Simulation summary

RbNi3O6 (space group C2/m, monoclinic)
functional: DFT (r2SCAN)
formation energy from the elements: -1.20 eV/atom

LiRh6P4 (space group P-6m2, hexagonal)
functional: DFT (r2SCAN)
bulk elastic modulus: 216 GPa

Zn(OH)2·3H2O (space group Cc)
functional: r2SCAN+rVV10
calculated VBM–CBM gap: 3.62 eV

ScPS (space group P4/nmm, tetragonal)
functional: DFT (r2SCAN)
magnetic moment per atom: 0.00 μB per atom

Rh2ZrAl (space group Fm-3m, cubic)
functional: DFT (r2SCAN)
formation energy from the elements: -1.02 eV/atom

Sc2Ni3Be14 (space group R-3m, rhombohedral)
functional: DFT (r2SCAN)
magnetic moment per atom: 0.00 μB per atom

Li2CeI6 (space group P-31m, trigonal)
functional: r2SCAN+rVV10
mass density: 4.70 g/cc
signed distance to the hull of all other phases (positive above): 16 meV/atom
cohesive energy: 3.14 eV/atom

NaBi2VO6 (space group P2_1, monoclinic)
functional: DFT (r2SCAN)
rigidity modulus: 23.5 GPa

TlFeO2 (space group R-3c, rhombohedral)
functional: DFT (r2SCAN)
mass density: 7.60 g/cc
signed distance to the hull of all other phases (positive above): -49 meV/atom
cohesive energy: 4.46 eV/atom

TlPt2S3 (space group P-3m1)
functional: hybrid DFT (HSE06)
calculated VBM–CBM gap: 1.20 eV

ZrP (space group Fm-3m, cubic), nonmagnetic calculation
functional: DFT (r2SCAN)
rigidity modulus: 84 GPa
modulus of elasticity: 210 GPa

Tl3Hg3ScO3 (space group C2/m, monoclinic)
functional: r2SCAN+rVV10
magnetic moment per atom: 0.00 μB per atom

PmMg9Cd6Bi11 (space group P1, triclinic)
functional: DFT (r2SCAN)
formation energy from the elements: -0.22 eV/atom

La4Co3O10 (space group I4/mmm)
functional: r2SCAN+U
calculated VBM–CBM gap: 0.00 eV

Be2(BO3)F (space group R-3c, rhombohedral)
functional: DFT (r2SCAN)
volume: 10.1 Å^3/atom
experimental value: volume = 10.16 Å³/atom (153 K, diffraction)

α-LiAlH4 (space group P2_1/c, monoclinic)
functional: DD-RSH-CAM
offset of the lowest direct gap above the band gap calculated with DD-RSH-CAM: 0.28 eV